Computed values

compound, space group, theory, remark, result, measured
α-FeP4, "P21/c, #14", PBEsol, -, energy of formation -0.49 eV per atom, -
KTaO3, Pm-3m, PBE, -, lattice constant a 4.025 Å, "a = 3.989 Å (perovskite, cubic or pseudocubic cell)"
Bi2CdS4, "C2/m, #12", SCAN, -, lattice constant a 13.128 Å; lattice constant b 3.984 Å; lattice constant c 14.807 Å; cell angle β 115.98 degrees, "a = 13.12, b = 3.986, c = 14.623 Å (single crystal, 296.2 K, single-crystal X-ray diffraction, on the paper's own axes)"
roquesite (CuInS2), -, HSE06+D3, -, highest phonon at Γ with LO-TO splitting 366 cm⁻¹, -
NaGe3P3, "Pmc21, #26", B3LYP, -, lattice constant a 3.685 Å; lattice constant b 8.547 Å; lattice constant c 10.781 Å, "a = 3.628, b = 8.407, c = 10.332 Å (93 K, diffraction, on the paper's own axes)"
α-GeSe, Pnma, BLYP, it relaxed far from the starting structure, volume 54.3 Å³ per atom, volume 22.57 Å³/atom (diffraction)
tetragonal SrMoO4, -, r2SCAN+D4, -, highest phonon at Γ with LO-TO splitting 920 cm⁻¹, -
eulytite-type Bi4Ge3O12, -, revPBE+D3, -, bulk modulus 56 GPa, -